Task: estimate the optB88-vdW result for monoclinic WO$_2$.
Answer: cell volume per atom 11 Å3/atom
Experiment gives it a volume of 11.09 Å³/atom (diffraction).

Task: estimate the HSE06 result for delta-TiH$_2$.
Answer: cell volume per atom 7 Å3/atom
In the lab, TiH2 (Fm-3m) shows a volume of 7.42 Å³/atom (diffraction).

Task: estimate the revPBE result for Heusler GaTiNi$_2$ in Fm$\bar{3}$m, no. 225.
Answer: cell volume per atom 13 Å3/atom
In experiments on it, the volume is 12.71 Å³/atom (diffraction).

Q: What does AM05 give for orthorhombic Cs$_2$SO$_4$ in Pnma, no. 62?
A: The cell volume per atom is 21 Å3/atom.
In experiments on Cs2SO4 (Pnma), the volume is 20.00 Å³/atom (diffraction).

Q: What does r2SCAN give for monoclinic LiBO$_2$?
A: The cell volume per atom is 9 Å3/atom.
When it is measured, the volume is 9.26 Å³/atom (diffraction).

Q: What does PBE0 give for cubic V$_3$Si?
A: The cell volume per atom is 13 Å3/atom.
Measurements on V3Si (Pm-3n) find a volume of 13.24 Å³/atom (diffraction).

Q: What does revPBE+D3 give for rhombohedral YCsTe$_3$O$_8$ in R$\bar{3}$, no. 148?
A: The cell volume per atom is 17 Å3/atom.
Experimentally, it has a volume of 17.48 Å³/atom (298 K, diffraction).

Task: estimate the r2SCAN0 result for half-Heusler LuPtBi in F-43m.
Answer: cell volume per atom 24 Å3/atom

Task: estimate the optB88-vdW result for tetragonal Tl$_6$SeI$_4$ in P4/mnc, no. 128.
Answer: cell volume per atom 38 Å3/atom
In the lab, it shows a volume of 37.04 Å³/atom (diffraction).

Task: estimate the r2SCANh result for hexagonal P$_4$O$_{10}$.
Answer: cell volume per atom 17 Å3/atom
Measurements on it find a volume of 14.59 Å³/atom (diffraction).

Q: What does HSE06 give for K2CuGa3Se6 in C2/c?
A: The cell volume per atom is 27 Å3/atom.
As measured, it has a volume of 26.18 Å³/atom (293 K, diffraction).

Task: estimate the r2SCAN result for Sb5O7I in P21/c.
Answer: cell volume per atom 20 Å3/atom
In experiments on it, the volume is 19.20 Å³/atom (diffraction).

Q: What does r2SCAN give for tetragonal PdCs$_2$Se$_8$ in I4$_1$/acd, no. 142?
A: The cell volume per atom is 35 Å3/atom.

Task: estimate the r2SCANh result for luberoite (Pt$_5$Se$_4$).
Answer: cell volume per atom 19 Å3/atom
In experiments on it, the volume is 18.35 Å³/atom (diffraction).

Task: estimate the PBEsol result for D019 InSc$_3$.
Answer: cell volume per atom 22 Å3/atom
Measurements on it find a volume of 23.13 Å³/atom (diffraction).

Q: What does PBEsol give for tetragonal NbGdBa$_2$O$_6$ in I4/m, no. 87?
A: The cell volume per atom is 15 Å3/atom.
Measurements on it find a volume of 15.33 Å³/atom (diffraction).

Q: What does PBE0 give for corundum-type Ta$_2$Mg$_4$O$_9$?
A: The cell volume per atom is 11 Å3/atom.
Experiment gives it a volume of 10.82 Å³/atom (diffraction).

Task: estimate the vdW-DF3-opt2 result for CrC6O6 in Pnma.
Answer: cell volume per atom 15 Å3/atom
As measured, CrC6O6 (Pnma) has a volume of 14.88 Å³/atom (11 K, diffraction).

Q: What does BLYP give for cubic perovskite CaRbF$_3$?
A: The cell volume per atom is 19 Å3/atom.
When CaRbF3 (Pm-3m) is measured, the volume is 17.56 Å³/atom (diffraction).

Q: What does BEEF-vdW give for alpha-MoSi2 in I4/mmm?
A: The cell volume per atom is 14 Å3/atom.
Measurements on it find a volume of 13.42 Å³/atom (diffraction).

Task: estimate the PBE0 result for A15 V$_3$Ge.
Answer: cell volume per atom 13 Å3/atom
In experiments on V3Ge (Pm-3n), the volume is 13.48 Å³/atom (diffraction).

Task: estimate the rVV10 result for monoclinic Bi$_3$O$_4$Cl in C2/c, no. 15.
Answer: cell volume per atom 18 Å3/atom
In the lab, it shows a volume of 18.66 Å³/atom (293 K, diffraction).

Task: estimate the LAK result for monoclinic Nb$_2$CuTl$_3$Se$_{12}$ in P2$_1$/c, no. 14.
Answer: cell volume per atom 30 Å3/atom
Experimentally, Nb2CuTl3Se12 (P21/c) has a volume of 26.09 Å³/atom (175 K, diffraction).

Q: What does r2SCAN give for hcp Ho?
A: The cell volume per atom is 32 Å3/atom.
Measurements on Ho (P63/mmc) find a volume of 31.12 Å³/atom (diffraction).